Task: estimate the r2SCAN result for Eu2TiO4 in I4/mmm.
Answer: volume 13.3 Å³/atom

Task: estimate the vdW-DF3-opt2 result for Ti2CCl2 MXene.
Answer: volume 15.3 Å³/atom

Q: What does r2SCAN give for Ga3Y5 in P63/mcm?
A: The volume is 26.5 Å³/atom.
Experiment gives Ga3Y5 (P4/ncc) a volume of 25.85 Å³/atom (diffraction).

Q: What does PBEsol give for L12 Pt3Sc in Pm-3m?
A: The volume is 15.4 Å³/atom.
In the lab, Pt3Sc (Pm-3m) shows a volume of 15.50 Å³/atom (diffraction).

Task: estimate the HSE06 result for AgTl7S8O24F8 in Cm.
Answer: volume 17.3 Å³/atom

Task: estimate the r²SCAN+rVV10 result for MgFeC2O6 in R-3.
Answer: volume 9.3 Å³/atom

Task: estimate the r2SCAN result for AuZr in P4/mmm.
Answer: volume 19.7 Å³/atom

Task: estimate the HSE06 result for In2MgCu2S5 in Cm.
Answer: volume 21.8 Å³/atom

Q: What does r2SCAN give for Be32Se31S in P-43m?
A: The volume is 17.1 Å³/atom.

Task: estimate the r2SCAN result for quartz-type BAsO4.
Answer: volume 10.3 Å³/atom
In the lab, BAsO4 (P3121) shows a volume of 10.25 Å³/atom (diffraction).

Task: estimate the r²SCAN+rVV10 result for Zr2InTe4 in P-3m1.
Answer: volume 30.2 Å³/atom

Task: estimate the r2SCAN result for Ta53Sn in Pm-3m (no spin).
Answer: volume 18.1 Å³/atom